First-principles data

Sr$_{2}$HfFeO$_{6}$ (P4/mmm, #123), with the lattice vectors of Sr$_{2}$RuFeO$_{6}$
functional: PBEsol
electronic density of states near the Fermi level (within about 0.2 eV): 0.301 states/eV per atom
spin polarisation of the electronic states near the Fermi level: -86.09 %
largest atomic spin magnetic moment: 2.240 μB

BiSb3Se2Te4 (Imm2), at 0.5 GPa
functional: PET-MAD-S 1.6 (machine-learned potential)
volume: 30 Å³/atom

Cd4Pb2S3Se3 (P3m1)
functional: PBE
calculated direct gap E$_{g}$,dir: 1.159 eV

2H-WSe2 (P63/mmc), +1.5% biaxial strain in the (0001) plane, other dimensions held
functional: rev-vdW-DF2
mean nearest-neighbour distance: 2.556 Å
distance from tungsten to the closest atom in its first coordination shell: 2.556 Å
maximum first-shell W–neighbour separation r$_{max}$: 2.556 Å

Co$_{2}$AlO$_{4}$ (Fd$\bar{3}$m, #227)
functional: PBE
bulk modulus B$_{0}$: 194 GPa

Ba$_{2}$TiNbO$_{6}$ (P4/mmm, #123), [100] axis strained uniaxially by -1%
functional: PBE
electronic density of states at the Fermi level N(E$_{F}$): 0.211 states/eV per atom
strain energy E$_{s}$: 1.192 meV atom⁻¹
stress along the uniaxial loading direction (positive for tension): -2.638 GPa

WVSe$_{4}$ (Cmmm, #65)
functional: revTPSS
net magnetization: 0.2 μ_B/atom

In3Te2S (I4/mmm)
functional: MACE-MPA-0 (machine-learned potential)
remark: without LO-TO splitting
top zone-centre optical mode: 168 cm^-1

ordered Sn$_{2.5}$Ge$_{0.5}$C$_{2}$ (R3m, #160)
functional: r2SCAN+rVV10
calculated energy gap: 0.0 eV

β-LiAl (Fd-3m), +3% uniaxial strain along [001], other dimensions held
functional: PET-OMAD-S (machine-learned potential)
strain energy E$_{s}$: 2.798 meV atom⁻¹
stress along the uniaxial loading direction (positive for tension): 1.837 GPa

LiPbAlBi$_{2}$ (Pmmm, #47)
functional: LDA
electronic density of states near the Fermi level (within about 0.2 eV): 0.517 states/eV per atom

Zn2SSe (P-4m2)
functional: r²SCAN
volume: 21 Å³/atom

Al$_{7}$P$_{3}$As$_{2}$Sb$_{2}$ (R3m, #160)
functional: WC
effective mass of electrons: 0.34 m_0

magnesium germanium nitride (P$\bar{6}$m2, #187)
functional: SevenNet-l3i5 (machine-learned potential)
remark: doubtful: it includes the strain energy of another functional's geometry
formation enthalpy: 0.5 eV/atom

PZT 50/50 (Amm2, #38), biaxially strained by +2.25% in the (001) plane
functional: SevenNet-0 (machine-learned potential)
strain energy E$_{s}$: 5.112 meV atom⁻¹
mean biaxial stress (tension positive): 2.743 GPa

PtNi$_{2}$ (P$\bar{3}$m1, #164)
functional: PBEsol
remark: without LO-TO splitting
top zone-centre optical mode: 278 cm^-1

Pb$_{4}$SSe$_{2}$Te (Pmm2, #25), biaxially strained by -1.5% in the (001) plane
functional: HSEsol
calculated direct gap E$_{g}$,dir: 0.569 eV

MnNi$_{2}$Zn (Pmmm, #47)
functional: LDA
electronic density of states near the Fermi level (within about 0.2 eV): 0.472 states/eV per atom
mean magnitude of the group velocity on the Fermi surface: 4.189 10⁵ m/s
spin polarisation of the electronic states near the Fermi level: 3.67 %
largest atomic spin magnetic moment: 3.226 μB

NaSn2 (I4/mmm), on the lattice of NaIn2
functional: PW91
remark: without LO-TO splitting
top zone-centre optical mode: 126 cm^-1

zinc-blende cadmium selenide, biaxially strained by +1.5% in the (111) plane
functional: Stillinger-Weber (force field)
remark: without LO-TO splitting
top zone-centre optical mode: 255 cm^-1
experiment: unstrained CdSe (zincblende, F-43m): zone-centre TO phonon = 169 cm⁻¹ (300 K)

Sn2Si3Ge5 (R3m)
functional: PET-OMAD-S (machine-learned potential)
remark: without LO-TO splitting
top zone-centre optical mode: 378 cm^-1

Sr$_{2}$MnCoO$_{6}$ (P4/mmm, #123), biaxially strained by -0.5% in the (110) plane
functional: PBE
net magnetization: 0.5 μ_B/atom

tungsten disulfide, ultrathin sheet
functional: LDA
calculated direct gap E$_{g}$,dir: 2.044 eV

BaSrTa2O6 (Amm2)
functional: MACE-MPA-0 (machine-learned potential)
volume: 14 Å³/atom

RuIr (Pm-3m)
functional: TPSS
formation enthalpy: 0.6 eV/atom

Sn6MgZnO8, sheet, +1% biaxial strain in its plane
functional: PBEsol
remark: doubtful
electron affinity (EA): 2.3 eV

MnCo6Pt (P4/mmm), +1.5% biaxial strain in the (100) plane, other dimensions held
functional: PBEsol
mean nearest-neighbour distance: 2.491 Å
distance from cobalt to the closest atom in its first coordination shell: 2.479 Å
maximum first-shell Co–neighbour separation r$_{max}$: 2.574 Å

Ti2CN (P4/mmm)
functional: PBE
electronic density of states near the Fermi level (within about 0.2 eV): 0.309 states/eV per atom
mean magnitude of the group velocity on the Fermi surface: 6.077 10⁵ m/s

α-silicon nitride (P31c, #159), biaxially strained by +0.8% in the (0001) plane
functional: LDA
volume: 11 Å³/atom
experiment: unstrained Si3N4 (P31c): volume = 10.49 Å³/atom (diffraction)

SnGeSeTe (Pmn2$_{1}$, #31), [100] axis strained uniaxially by +0.75%
functional: rev-vdW-DF2
remark: doubtful: the gap is so narrow that the bands may be inverted
effective mass of electrons: 0.22 m_0

CoAg (P-6m2)
functional: SevenNet-l3i5 (machine-learned potential)
min. optical phonon freq. at Γ (imag. as negative): 90.72 cm^-1

Zn$_{4}$Te$_{2}$SSe (Amm2, #38), under 4 GPa
functional: PET-OMat-S+D3(BJ) (machine-learned potential)
volume: 23 Å³/atom